1. Cs2RbAsF6 in Fm-3m: PET-MAD-S 1.6+D3(BJ) (machine-learned potential) average volume per atom 21 Å³ per atom
2. RbSrCl2Br in P4/mbm, No. 127: r2SCAN meta-GGA average volume per atom 35 Å³ per atom
3. monoclinic calcium hexafluorotitanate (CaTiF$_6$) in C2/m: HSE06 hybrid DFT average volume per atom 18 Å³ per atom [lab value: CaTiF6 (R-3m): volume = 16.99 Å³/atom (diffraction)]
4. tetragonal NaAgGa$_2$Te$_4$ in I$\bar{4}$2m: GGA-PBEsol average volume per atom 32 Å³ per atom
5. rhombohedral YBiO$_3$ in R$\bar{3}$: GGA-PBEsol average volume per atom 15 Å³ per atom
6. monoclinic Cd$_8$O$_2$SeS$_5$ in Pm: r2SCAN meta-GGA average volume per atom 23 Å³ per atom
7. hexagonal KZnSb in P$\bar{6}$m2: DFT-LDA average volume per atom 29 Å³ per atom [lab value: KZnSb (P63/mmc): volume = 31.24 Å³/atom (diffraction)]
8. CaPb4S5 in Immm: DFT-LDA average volume per atom 25 Å³ per atom
9. orthorhombic ThPt$_2$Si$_2$ in Fmmm: HSE06 hybrid DFT average volume per atom 18 Å³ per atom
10. UPtSn in P-62m: MACE-MPA-0 (machine-learned potential) average volume per atom 22 Å³ per atom [lab value: UPtSn (F-43m): volume = 24.14 Å³/atom (diffraction)]
11. orthorhombic Zr$_2$Co$_2$Sn in Cmmm: r2SCAN meta-GGA average volume per atom 17 Å³ per atom
12. rhombohedral MgY$_2$Ni$_9$ in R3m: SevenNet-0 (machine-learned potential) average volume per atom 14 Å³ per atom
13. rhombohedral Cu$_3$PtCo$_4$O$_8$ in R$\bar{3}$m: GGA-PBEsol average volume per atom 10 Å³ per atom
14. monoclinic Ag$_2$HgSiOTe$_3$ in Cm: HSE06 hybrid DFT average volume per atom 29 Å³ per atom
15. MgScGaSe4 in P222: SevenNet-0 (machine-learned potential) average volume per atom 28 Å³ per atom
16. orthorhombic K$_2$Li$_2$TiSe$_4$ in C222: r2SCAN meta-GGA average volume per atom 27 Å³ per atom
17. rhombohedral Ta$_3$V$_3$Rh$_2$ in R32: GGA-PBEsol average volume per atom 15 Å³ per atom
18. Hf4MoWSi4 in P4/m: OFR2 average volume per atom 16 Å³ per atom
19. ScW5 in C2/m: GGA-PBEsol average volume per atom 16 Å³ per atom
20. orthorhombic La$_4$Pt$_2$AuPb in Pmm2: r2SCAN meta-GGA average volume per atom 28 Å³ per atom
21. trigonal Nb$_6$Si$_3$S$_3$Te$_2$Se in P31m: r2SCAN+D3(BJ) average volume per atom 20 Å³ per atom
22. monoclinic BaSn$_2$Te$_3$ in C2/c: GGA-PBEsol average volume per atom 35 Å³ per atom
23. hexagonal VTaGe in P$\bar{6}$2m: GGA-PBEsol average volume per atom 15 Å³ per atom
24. In2SbSe in C2/m: BEEF-vdW average volume per atom 28 Å³ per atom